Calculated properties

LAK gives Mg6SnSiO2 in P4/mmm (remark: doubtful: it includes the strain energy of another functional's geometry) a formation energy of -1.05 eV per atom. LAK predicts that RuN3O3I in P63mc (on the lattice of RuN3O3Br) (remark: doubtful) has a hole mass (harmonic mean over directions) of 2.771 m_e. PBEsol+SOC predicts that Pu₂Pt₂Sn in P4/mbm has a theoretical band gap of 0.00 eV. As measured, Na2UF6 (P3) has a volume of 13.01 Å³/atom (diffraction). PBEsol+U predicts that beta2-Na₂UF₆ has a volume of 12.9 Å³ per atom. PBEsol gives Rb3ErV2O8 in P-3m1 (-1.2% biaxial strain in the (11-20) plane) (remark: not the ground state) a lattice constant a of 5.909 Å, a lattice constant c of 7.699 Å, a density of 4.616 g/cm³, a mean distance to the nearest neighbour of 1.975 Å, a shortest distance from Er to its first shell of neighbours of 2.213 Å and a longest distance from Er to its first shell of neighbours of 2.230 Å. vdW-DF3-opt2 predicts that BaPbIn₄O₈ in Pm has an electron effective mass of 0.54 electron masses. HSE06+D3 gives C₂₄H₁₅F₆O₈AsS₈ in P1̄ a volume of 11.8 Å³ per atom. AM05 gives AuAg₃ in Pmm2 a bulk modulus of 124 GPa. r2SCAN gives Ca₄Co₃Ir₃Pb₂ in R3̄m ((0001) biaxial strain, ε = +3%) a volume of 20.5 Å³ per atom. r2SCAN predicts that RbK₄CuSb₂ in R3̄m has an electron effective mass of 0.22 electron masses. r²SCAN+D3(BJ) predicts that ZrPtS₄ in P2/m ((100) biaxial strain, ε = +2%) has a longest distance from Zr to its first shell of neighbours of 2.573 Å and a strain normal to the (100) plane of -1.712 %. PBEsol predicts that 4BS (Pb₅SO₈) (+2% equibiaxial strain in (001), other strain components zero) has a lowest optical phonon at the zone centre (negative if imaginary) of 23.15 cm⁻¹. SevenNet-0 (machine-learned potential) gives InCuO in P2₁/m (remark: doubtful: it relaxed to a cell whose proportions differ from the given one's by over 8%) a formation energy of -0.58 eV per atom. PBEsol+D3 gives Mg₄S₂I₃Br in Cm a formation energy of -1.69 eV per atom. r2SCAN gives SnGe₅S₆ in P2/m a volume of 20.4 Å³ per atom. HSE06+D3(BJ) gives Hf₂VS₄Se₂ in P3m1 (using the Mo₂VS₄Se₂ cell parameters) a largest spin moment on one atom of 1.234 μB. Experimentally, TiO2 (phase not stated) has a formation enthalpy of -944.7 kJ/mol, or -3.264 eV/atom (298 K). SevenNet-0+D3(BJ) (machine-learned potential) predicts that titanium(IV) oxide in P6₃/mmc has a formation energy of -2.93 eV per atom. r²SCAN+SOC predicts that Sc₈BiSbTe₆ in Fmm2 has a theoretical band gap of 0.00 eV. r2SCAN predicts that Li3BrI2 in Imm2 has a formation energy of -1.63 eV per atom. HSE06 gives Zr₂GeC MAX phase in P6₃/mmc (remark: without LO-TO splitting) a highest zone-center phonon of 579 cm⁻¹. Experiment gives unstrained Ta2O5 (phase not stated) a refractive index of 2.28 (at 400 nm). B3LYP gives Ta2O5 in C2/m (+4.5% shear strain between [001] and [010]) an onset of strong absorption (10 per μm) of 5.527 eV, a reflectance at 589 nm of 9.214 %, a refractive index at 589 nm of 1.872, an extinction coefficient at 589 nm of 0.000, a refractive index at 193 nm of 2.285 and an extinction coefficient at 193 nm of 0.647. BEEF-vdW predicts that TiPtSe₄ in P3̄m1 has a theoretical band gap of 0.00 eV. HSE06 predicts that PbSn4O9 in C2 has a formation energy of -1.44 eV per atom. r²SCAN+D3(BJ) gives GeTiSe₃ in R3̄ a density of states within about 0.2 eV of the Fermi level of 0.556 states/eV per atom and a spin polarisation near the Fermi level of 68.92 %. optB88-vdW predicts that Mg₃Pt₂In₂ in R3̄m (remark: doubtful: it includes the strain energy of another functional's geometry) has a formation energy of -0.59 eV per atom. HSE06 gives K₃Mg₂F₇ in I4/mmm a reflectance at 589 nm of 2.551 %, a refractive index at 589 nm of 1.380, an extinction coefficient at 589 nm of 0.000, a refractive index at 193 nm of 1.432 and an extinction coefficient at 193 nm of 0.000. r2SCAN predicts that AuSnBi in P3m1 (remark: doubtful: it includes the strain energy of another functional's geometry) has a formation energy of -0.01 eV per atom. HSE06 predicts that LiTiCoSn in F4̄3m (using the LiTiRhSn cell parameters) has a magnetic moment of 0.00 μB per atom. In the lab, MgGa2O4 (spinel, Fd-3m) shows a density of 5.317 g/cm³ (single crystal, X-ray density). HSE06 predicts that magnesium gallium oxide in Cmce has a density of 4.954 g/cm³, a mean distance to the nearest neighbour of 1.878 Å, a lattice constant a of 5.646 Å, a lattice constant b of 10.75 Å, a lattice constant c of 5.034 Å and a mean distance from the Ga site to its 8 nearest neighbours of 2.437 Å. PBEsol gives AuP₃O₈ in C2/m a median energy of the optical transitions of 10.78 eV. HSE06 predicts that InGa₂AlSb₄ in I4̄ has a theoretical smallest direct gap of 1.004 eV, a shear modulus (Hill average) of 31.25 GPa, a Young's modulus (Hill average) of 77.99 GPa, an elastic constant C11 of 82.63 GPa, an elastic constant C12 of 38.75 GPa and an elastic constant C13 of 36.05 GPa. r²SCAN-L gives WTiCrC₃ in P6̄m2 (P6̄m2 chemical order, 14% hetero-pairs) (remark: doubtful: it includes the strain energy of another functional's geometry) a formation energy of -0.12 eV per atom.